PbGe$_7$ (P3m1), +2% uniaxial strain parallel to [0001] by AM05+SOC -> DOS near E$_F$ (about ±0.2 eV) 0.159 states/eV per atom
AlBiO$_4$ (P3$_2$21) by PBEsol+D3(BJ) -> calculated band-gap energy 1.24 eV
ordered SrZr$_{0.5}$Ti$_{0.5}$O$_3$ (I4/m), pressure: 2 GPa by rigid-ion Morse (force field) -> volume 12.9 Å³ per atom
Y$_2$Te$_2$S (R$\bar{3}$m) by DFT-LDA -> volume 28.0 Å³ per atom
Ni2NCl (P42) by SevenNet-l3i5 (machine-learned potential) -> Hill shear modulus 24.67 GPa, polycrystalline Young's modulus (Hill) 68.62 GPa, elastic stiffness constant C$_{11}$ 183.6 GPa, elastic stiffness constant C$_{12}$ 66.89 GPa, elastic stiffness constant C$_{13}$ 82.62 GPa, elastic stiffness constant C$_{33}$ 123.8 GPa
Sc$_2$O$_2$Se (I4/mmm) by DFT (PBE) -> ΔE$_f$ -2.87 eV per atom
Zr$_2$PtNiSi$_4$ (Pm), +2% (001) biaxial strain, out-of-plane dimension fixed by DFT (PBE) -> DOS near E$_F$ (about ±0.2 eV) 0.320 states/eV per atom, strain-induced change in total energy 12.36 meV atom⁻¹, mean in-plane normal stress in the tension-positive convention 6.162 GPa
ordered GaP$_{0.5}$As$_{0.5}$ (Cm) by HSE06@PBE -> calculated band-gap energy 1.71 eV [expt.: GaP0.5As0.5 (alloy, F-43m): band gap = 2.0 eV (300 K)]
ordered PtNiGe$_{0.5}$Si$_{1.5}$ (Pm), +0.8% (001) biaxial strain by DFT (PBEsol) -> volume 13.8 Å³ per atom
HfSSe, freestanding sheet by DFT (PBE) -> CBM depth below vacuum 4.94 eV
LaYSc$_2$O$_6$ (P4/mmm) by MACE-MPA-0 (machine-learned potential) -> volume 13.2 Å³ per atom
ordered Sn$_{0.5}$Si$_{0.5}$O$_2$ (I$\bar{4}$m2) by DFT (PBEsol) -> ΔE$_f$ -2.04 eV per atom
ordered HfS$_{0.5}$Se$_{1.5}$ (Cm) by DFT-LDA -> m$_h$* (harmonic average over directions) 0.247 m_e
Bi$_2$Sr$_2$CaCu$_2$O$_8$ (I4/mmm), pressure: 3 GPa by PBE+D3(BJ) -> cell parameter a 3.699 Å, cell length c 30.42 Å, calculated density 7.090 g/cm^3, average nearest-neighbor distance 2.144 Å, shortest bond length from Bi to its first coordination sphere 2.055 Å, first-shell Bi bond distance (max.) 2.055 Å [expt.: Bi2Sr2CaCu2O8 (2212, I4/mmm) at ambient pressure: density = 6.4 g/cm³; Bi2Sr2CaCu2O8 (I4/mmm) at ambient pressure: a = 3.825, c = 30.82 Å (powder X-ray diffraction)]
zincblende GaP, +0.8% (001) biaxial strain by GFN1-xTB (tight binding) (remark: without LO-TO splitting) -> ω$_{max}$(Γ) 297 cm^-1 [expt.: unstrained GaP (zinc blende, F-43m): highest zone-centre phonon = 367 cm⁻¹ (Raman spectroscopy)]
Sr2VAlO5 (Ima2) by PBE+U -> volume 13.6 Å³ per atom